We ran PET-OMat-S (machine-learned potential) on SrAgIn (C2/m, monoclinic) and found that its lowest optical phonon frequency at Γ (imaginary shown as negative) is 55.85 cm^-1.
When SrMgCu₂ (R3m, rhombohedral) is calculated with optB88-vdW (remark: doubtful: it includes the strain energy of another functional's geometry), the ΔHf is -0.09 eV per atom.
When AuSnSb₂ (Cmmm, orthorhombic) (at 0.5 GPa) is calculated with TM (remark: doubtful), the density of electronic states g(E) within roughly 0.2 eV on either side of the Fermi level is 0.441 states/eV per atom.
When KGeAs (P3m1, trigonal) is calculated with GGA-PBEsol (remark: doubtful: the gap is so narrow that the bands may be inverted), the electron effective mass m* is 0.13 mₑ.
We ran HSE06+D3(BJ) on Nb₂CdCl₆ (C2/m, monoclinic) and found that its density of electronic states g(E) within roughly 0.2 eV on either side of the Fermi level is 0.139 states/eV per atom.
We ran GGA-PBEsol on MoPt₃ (Pm-3m, cubic) (on the lattice of CrPt3) and found that its net magnetic moment μ is 0.27 μB per atom.
When unstrained NaMoTl2F6 (Fm-3m) is measured, the volume is 16.17 Å³/atom (diffraction). We ran HSE on NaMoTl₂F₆ (Fm-3m, cubic) (+2% biaxial strain in the (111) plane) and found that its volume is 16.9 A^3/atom.
When YScCSe (P63mc) is calculated with GGA-PBEsol, the lattice parameter a is 3.597 Å, the length of lattice vector c is 12.67 Å, the ρ is 5.260 g/cm³ and the mean distance to the closest neighbouring atom is 2.501 Å.
We ran LDA on Ga2TeS (P63mc) (at 2 GPa) (remark: without LO-TO splitting) and found that its highest-frequency Γ mode without LO–TO splitting is 330 cm^-1.
When LaLiSTe (R-3m, rhombohedral) is calculated with BEEF-vdW, the volume is 28.2 A^3/atom.
When TiNi5Al4 (P4/mmm) is calculated with GGA-PBEsol, the ΔHf is -0.62 eV per atom.
When CaPtCuSi₂ (I-4m2, tetragonal) is calculated with GGA-PBEsol, the volume is 16.5 A^3/atom.
When TaNbRuCu (P2/m, monoclinic) is calculated with LDA, the density of electronic states g(E) within roughly 0.2 eV on either side of the Fermi level is 0.778 states/eV per atom and the avg. Fermi velocity vF is 4.751 10⁵ m/s.
We ran GGA-PBEsol on TiTaZrAl₅ (P4/mmm, tetragonal) (remark: without LO-TO splitting) and found that its highest-frequency Γ mode without LO–TO splitting is 318 cm^-1.
When barium zirconium selenide (Pm-3m, cubic) is calculated with LDA, the volume is 27.4 A^3/atom.
When CuAl₃P₂S₂ (P-4m2, tetragonal) is calculated with r2SCAN+D3(BJ)-ATM, the ΔHf is -0.86 eV per atom.